Calculated properties

- Hf6GaPb in Pm-3: MACE-MPA-0 (machine-learned potential) lowest optical phonon at the zone centre (negative if imaginary) 51.55 cm⁻¹
- TiNi₃Si₃Ge in Pm, no. 6, in the unit cell of TiPt₃Si₃Ge: DFT-PBEsol density of states within about 0.2 eV of the Fermi level 0.711 states/eV per atom
- HgBe₃S₃Se in P3m1, no. 156: PBE0@PBE computed smallest direct gap 2.876 eV
- RbLuPI in R3m, no. 160, pressure: 4 GPa: HSE06@PBE computed smallest direct gap 2.753 eV
- CuGaO₂ in P4mm, no. 99: PBE+D3(BJ) volume 12.3 Å³/atom; vs measured: CuGaO2 (R-3m): volume 11.32 Å³/atom (diffraction)
- Y₂ScAlO₆ in P6̄m2, no. 187, pressure: 1.5 GPa: DFT-PBEsol (remark: without LO-TO splitting) highest zone-center phonon frequency 834 cm-1
- Ta₂Nb₄C₃ in Cm, no. 8: DFT-r2SCAN (remark: doubtful: it includes the strain energy of another functional's geometry) energy relative to the C2/m order with 50% unlike pairs -0.484 meV/atom
- ordered H₂Mg₀.₅Zn₀.₅O₂ in C2/m, no. 12, ε_[010] = +0.75%, uniaxial: PBE+D3(BJ) lowest optical phonon at the zone centre (negative if imaginary) 142.2 cm⁻¹
- ordered Ba₀.₅Ca₀.₅ZrO₃ in P4/mmm, no. 123: LAK volume 14.7 Å³/atom
- Cd₅ZnS₂Se₄ in P3m1, no. 156: DFT-PBEsol mean electron effective mass 0.07 m_e
- Mn₃SnN in R3̄m, no. 166, (0001) in-plane biaxial strain of +2.4%: PW91 net magnetic moment 0.00 μB/atom; vs measured: unstrained Mn3SnN (perovskite, Pm-3m): saturation moment per atom 0.396 μB (ferromagnetic, per Mn atom)
- In₂NSb in R3m, no. 160, ε_[112̄0] = -1.5%, uniaxial: DFT-PBE (remark: doubtful) mean Fermi velocity 5.103 10⁵ m/s
- Tl₃I₂Br in P6̄m2, no. 187: DFT-PBE (remark: without LO-TO splitting) highest zone-center phonon frequency 91 cm-1
- FeNiB2 in Amm2: MACE-MPA-0 (machine-learned potential) volume 7.8 Å³/atom
- HfV₃O₈ in Pmmm, no. 47: PET-OMat-S (machine-learned potential) volume 11.0 Å³/atom
- BSb, two-dimensional structure: HSE06@PBE ionization energy 4.61 eV